DFT results

When ZrSiO4 (P-3m1) is calculated with MACE-MPA-0 (machine-learned potential), the V/N is 23 Å^3/atom. As measured, ZrSiO4 (I41/amd) has a volume of 10.97 Å³/atom (diffraction).
We ran PBE+D3(BJ) on CsHgSb (P63/mmc) and found that its V/N is 39 Å^3/atom.
When In2O3 (indium oxide) (C2/m) is calculated with PBEsol, the V/N is 13 Å^3/atom. Experiment gives In2O3 (R-3c) a volume of 12.61 Å³/atom (diffraction).
When AlB3N4 (Pmm2) is calculated with GFN1-xTB (tight binding) (remark: doubtful: it relaxed to a cell whose proportions differ from the given one's by over 8%), the V/N is 12 Å^3/atom.
We ran PBE on TiVO4 (C2/c) and found that its V/N is 10 Å^3/atom.
When Pb3S2Se (I4/mmm) is calculated with SevenNet-l3i5 (machine-learned potential), the V/N is 28 Å^3/atom.
When Ga3AsSb2 (Imm2) is calculated with BLYP, the V/N is 30 Å^3/atom.
We ran r2SCAN on Pd2Si (palladium silicide) (P6_3/mmc) (at 6 gigapascals) and found that its V/N is 14 Å^3/atom. Experimentally, Pd2Si (P-62m) at ambient pressure has a volume of 13.94 Å³/atom (diffraction).
When Mn2FeO3 (P2/m) ((001) plane strained biaxially by -0.75%) is calculated with PBE, the V/N is 10 Å^3/atom.
We ran non-SCC DFTB (tight binding) on SiO2 (silica) (Fd-3m) ((110) plane strained biaxially by -2%) and found that its V/N is 16 Å^3/atom. When unstrained SiO2 (Fd-3m) is measured, the volume is 15.04 Å³/atom (diffraction).
We ran PBE on CuAl3 (P4/mmm) and found that its V/N is 15 Å^3/atom.
We ran MACE-MPA-0 (machine-learned potential) on stannite copper manganese tin sulfide (I-42m) and found that its V/N is 21 Å^3/atom.
We ran PBEsol on Cu2ScGaO4 (P-3m1) and found that its V/N is 12 Å^3/atom.
When VPtSSe3 (P3m1) is calculated with rev-vdW-DF2, the V/N is 20 Å^3/atom.
We ran PET-MAD-S 1.6 (machine-learned potential) on Ba2ZrTiO6 (P4/mmm) (uniaxial strain ∥ [110]: +2%) and found that its V/N is 14 Å^3/atom.
We ran LDA on Ca4PI5 (I4/mmm) and found that its V/N is 36 Å^3/atom.
We ran PBEsol on Cu2AuIn2 (P3m1) ((10-10) plane strained biaxially by +2%) and found that its V/N is 18 Å^3/atom.
We ran PBEsol on In2S3 (R-3c) (+1.5% biaxial strain in the (11-20) plane) and found that its V/N is 22 Å^3/atom. In the lab, unstrained In2S3 (R-3c) shows a volume of 21.83 Å³/atom (diffraction).
When Na2BaNI (P4/mmm) is calculated with PET-OMat-S (machine-learned potential), the V/N is 27 Å^3/atom.
We ran MACE-MPA-0 (machine-learned potential) on Ta2RuCN2 (Cm) and found that its V/N is 11 Å^3/atom.
We ran PBEsol on NaLuS2 (sodium lutetium sulfide) (R-3m) (uniaxial strain ∥ [1-100]: +4.5%) and found that its V/N is 22 Å^3/atom. Measurements on unstrained NaLuS2 (R-3m) find a volume of 21.49 Å³/atom (293 K, diffraction).
When K3Sr (Pm-3m) is calculated with PBEsol, the V/N is 65 Å^3/atom.
We ran PET-MAD-S 1.6+D3(BJ) (machine-learned potential) on SiGeN2O (Cc) (uniaxial strain ∥ [100]: -1%) and found that its V/N is 13 Å^3/atom.
We ran r2SCAN on In2GaAl3As6 (P3m1) and found that its V/N is 25 Å^3/atom.